Mg30CdZnO32 (P4/mmm)
functional: r2SCAN
bulk modulus K: 167 GPa

Al₇ZnSc₃Ge (I4/mmm)
functional: r2SCAN
bulk modulus K: 90 GPa

chalcopyrite-type zinc silicon phosphide
functional: r2SCAN
bulk modulus K: 94 GPa
expt.: bulk modulus = 97.5 GPa (powder)

Mn₂Ni₃Mg₆O₁₂ (C2)
functional: r2SCAN+U
bulk modulus K: 163 GPa

AlGa₂MgLiTe₄ (P2₁/c)
functional: r2SCAN+rVV10
bulk modulus K: 38 GPa

SnNa₂GeS₃ (Cm)
functional: r2SCAN
bulk modulus K: 25 GPa

CuTaSi (Pnma)
functional: r2SCAN
bulk modulus K: 207 GPa

perovskite NiLiH₃
functional: PBEsol
bulk modulus K: 99 GPa

RuPaGe (P2₁/m)
functional: r2SCAN
bulk modulus K: 114 GPa

AgRh₅Ba₁₂ (C2/m)
functional: r2SCAN+rVV10
bulk modulus K: 12 GPa

Be₂Pd (I4/mmm)
functional: r2SCAN
bulk modulus K: 161 GPa

MgAl₃NO₂F₁₂ (R3̄m)
functional: r2SCAN+rVV10
bulk modulus K: 67 GPa

BiSn₅Ir₆ (P6̄2m)
functional: r2SCAN
bulk modulus K: 168 GPa

CaB₂C₁₆ (Cmmm)
functional: r2SCAN
bulk modulus K: 123 GPa

CsKLiBiO3 (P21/m)
functional: r2SCAN
bulk modulus K: 27 GPa

BeCuSe₂ (I4̄2d)
functional: PBEsol
bulk modulus K: 78 GPa

Zn₅Hg₃Se₈ (P4̄)
functional: r2SCAN+rVV10
bulk modulus K: 62 GPa

AlAuTe₂ (I4̄2d)
functional: r2SCAN
bulk modulus K: 56 GPa

HZO (HfZrO₄) (P2₁)
functional: r2SCAN
bulk modulus K: 214 GPa

Ru₃FeSi₆ (Pbcn)
functional: r2SCAN
bulk modulus K: 213 GPa

Y₆Ca₂SbSe₇ (R3̄m)
functional: r2SCAN
bulk modulus K: 71 GPa

Ni₈Ca₃LiO₁₆ (P1)
functional: r2SCAN
bulk modulus K: 175 GPa

BaInO (Pmma)
functional: PBEsol
bulk modulus K: 56 GPa

SnRb₄O₄ (P4̄2₁c)
functional: r2SCAN
bulk modulus K: 26 GPa